DFT results

With PET-OMat-S+D3(BJ) (machine-learned potential), we obtain for In$_{8}$Te$_{3}$Se$_{3}$S$_{2}$ (space group P3m1, No. 156) (under uniaxial strain of -2.4% in the [1$\bar{1}$00] direction) a volume of 30.5 Å³ per atom.
Calculations on Mn$_{2}$Cd$_{2}$SeTe$_{3}$ (space group P3m1, No. 156) (under uniaxial strain of +0.5% in the [1$\bar{1}$00] direction) with PET-OMat-S (machine-learned potential) yield a volume of 25.6 Å³ per atom.
Calculations on InTaS$_{2}$ (space group P$\bar{6}$m2, No. 187) (under uniaxial strain of +1% in the [1$\bar{1}$00] direction) with PET-OMAD-S (machine-learned potential) yield a volume of 20.2 Å³ per atom.
Calculations on Sn$_{2}$AlLiP$_{4}$ (space group I$\bar{4}$, No. 82) with DFT-PBE yield a volume of 23.5 Å³ per atom.
Calculations on ordered Cd$_{0.5}$Hg$_{0.5}$Te (space group P3m1, No. 156) (under uniaxial strain of -1.2% in the [1$\bar{1}$00] direction) with DFT-PBE yield a volume of 36.5 Å³ per atom.
With DFT-PBEsol, we obtain for RhPt (space group R-3m) a volume of 14.3 Å³ per atom.
Calculations on Sc5Al2N7 (space group C2/m) with DFT-PBEsol yield a volume of 10.5 Å³ per atom.
Calculations on GeHf$_{3}$C$_{3}$Sn (space group P3m1, No. 156) (P = 6 GPa) with DFT-PBEsol yield a volume of 16.8 Å³ per atom.
With DFT-PBEsol, we obtain for VCaSrO$_{4}$ (space group I4mm, No. 107) (under uniaxial strain of -2.4% in the [001] direction) a volume of 12.1 Å³ per atom.
As measured, KCuO (I-4m2) has a volume of 19.82 Å³/atom (diffraction). With DFT-PBE, we obtain for KCuO (space group P4/mmm) a volume of 19.8 Å³ per atom.
With PET-OMat-S (machine-learned potential), we obtain for VTi$_{3}$Si$_{4}$ (space group Pm, No. 6) (P = 15 GPa) a volume of 13.3 Å³ per atom.
Experimentally, unstrained BN (P63/mmc) has a volume of 9.04 Å³/atom (diffraction). With rev-vdW-DF2, we obtain for h-BN (space group P6$_{3}$/mmc, No. 194) (under uniaxial strain of -1.5% in the [1$\bar{1}$00] direction) a volume of 8.8 Å³ per atom.
Calculations on RuPbO$_{3}$ (space group Pm$\bar{3}$m, No. 221) with DFT-PBEsol yield a volume of 12.1 Å³ per atom.
Calculations on ordered Cd$_{0.5}$Zn$_{0.5}$Se (space group Cm, No. 8) with Stillinger-Weber (force field) yield a volume of 25.1 Å³ per atom.
Calculations on Ir$_{3}$TiO$_{8}$ (space group C2/m, No. 12) (P = 10 GPa) with vdW-DF yield a volume of 10.8 Å³ per atom.
Calculations on Sn$_{2}$CuCoNb$_{2}$ (space group P3m1, No. 156) (under uniaxial strain of +4.5% in the [1$\bar{1}$00] direction) with DFT-PBE yield a volume of 17.2 Å³ per atom.